ordered AlTa0.5Nb0.5O4 [I-4] was studied in DFT (PBE), where its average volume per atom equals 9.8 Å3/atom.
MgHg3Zn2S6 [P3m1] (-2.25% uniaxial strain parallel to [0001]) was studied in MACE-MPA-0+D3(BJ) (machine-learned potential), where its elastic strain energy equals 2.742 meV atom⁻¹ and its longitudinal stress in uniaxial tension (+) or compression (−) equals -1.678 GPa.
Within DFT (LDA), PbZn3S4 [P3m1] is found to have a hole effective mass (harmonic mean over directions) of 0.534 m_e.
MgCd2Se3 [Imm2] was studied in DFT (PBEsol) (remark: without LO-TO splitting), where its highest-frequency Γ mode without LO–TO splitting equals 277 1/cm.
Within PBEsol+D3(BJ), cubic gallium monoarsenide ((110) biaxial strain, ε = +1.5%) is found to have an elastic strain energy of 4.454 meV atom⁻¹ and an average in-plane normal stress (+ tensile, − compressive) of 2.273 GPa.
In experiments on Mg2Sn (Fm-3m) at ambient pressure, the volume is 25.80 Å³/atom (diffraction). Within DFT (r2SCAN), cubic dimagnesium stannide (pressure: 4 GPa) is found to have an average volume per atom of 23.8 Å3/atom.
Within MACE-MPA-0 (machine-learned potential), YSc2Ga2N5 [R-3m] is found to have a G_Hill of 82.48 GPa, a Hill-averaged Young's modulus of 215.0 GPa, a C11 of 331.7 GPa, a C12 of 129.9 GPa, a C13 of 91.26 GPa and a C33 of 351.0 GPa.
Li4Br3Cl [Pm-3m] (+1.12% shear strain between [001] and [110]) was studied in HSE06@PBE, where its theoretical Eg^dir equals 6.289 eV.
As measured, GaS (P63/mmc) has a smallest direct gap of 2.83 eV (single crystal, 298 K, E0 reflection peak at zone centre, possibly excitonic, same for both polarizations). Within GW (G0W0 from PBE), beta-gallium monosulfide is found to have a theoretical Eg^dir of 2.673 eV.
Within r2SCAN+D3(BJ), NbTiS4 [P-3m1] (fixed NbSnS4 cell) is found to have an avg. NN distance rNN of 2.477 Å and a mean distance d_avg of the 6 nearest atoms from the Ti site of 2.449 Å.
CsO3Cl [Pnma] ((001) biaxial strain, ε = +3.6%) was studied in DFT (PBEsol), where its hole effective mass (harmonic mean over directions) equals 4.391 m_e, its elastic strain energy equals 1.184 meV atom⁻¹ and its average in-plane normal stress (+ tensile, − compressive) equals 0.344 GPa.
Within HSE06@PBE, ordered MgIn0.5Al1.5O4 [Cm] (fixed Cd2InAl3O8 cell) is found to have a theoretical Eg^dir of 4.229 eV.
Mo6Co7 [R-3m] was studied in WC, where its density of states within about 0.4 eV of the Fermi energy equals 1.164 states/eV per atom, its spin polarization around the Fermi energy equals -5.05 % and its largest on-site spin moment equals 0.964 μB.
ordered Sc0.5Al0.5N [R-3m] was studied in DFT (PBEsol), where its softest optical mode frequency at q = 0 (negative if unstable) equals 167.3 1/cm.
Within PBE+D3(BJ), BiSbS2 [P3m1] is found to have an average volume per atom of 25.7 Å3/atom.
GaAl2P2Sb [Imm2] was studied in DFT (r2SCAN), where its average volume per atom equals 23.1 Å3/atom.